DFT results

Formula, Symmetry, System, Theory, Theoretical band gap [eV], experiment
monoclinic Ta6C5, "C2/m, no. 12", fixed W6C5 cell, LDA, 0.00, -
SnGeSi14, P-42m, "+1.6% biaxial strain in the (001) plane, other dimensions held", HSE06@PBE, 0.86, -
trigonal ordered In0.25Ga0.75Se0.75S0.25, "P3m1, no. 156", "biaxial ε∥ = +2%, (0001) plane", vdW-DF-cx, 0.20, -
cubic perovskite lead zirconium oxide, -, -, PBE0, 4.15, -
monoclinic In2YAlN4, "Cm, no. 8", -, GW (G0W0 from PBE), 1.31, -
trigonal Y3ScIn4Al4N12, "P3m1, no. 156", -, PBE, 1.59, -
cubic CsRbLiInCl6, "F-43m, no. 216", -, PBEsol, 2.90, -
CoSBr, Pmmn, -, rev-vdW-DF2, 0.00, -
tetragonal ordered In0.5Sc0.5N, "P-4m2, no. 115", "biaxial ε∥ = +0.5%, (001) plane", GW (G0W0 from PBE), 2.09, -
monoclinic ordered W0.5Mo0.5S1.5Se0.5, "Cm, no. 8", "biaxial ε∥ = -3%, (100) plane", r2SCAN+rVV10, 0.96, -
orthorhombic VSnS4, "Cmmm, no. 65", at 1.5 gigapascals, MS2, 0.00, -
pyrolusite (manganese(IV) oxide), -, "under biaxial strain of -1.5% in the (100) plane, other dimensions fixed", PBEsol, 0.00, unstrained MnO2 (P42/mnm): band gap 0.26 eV (powder)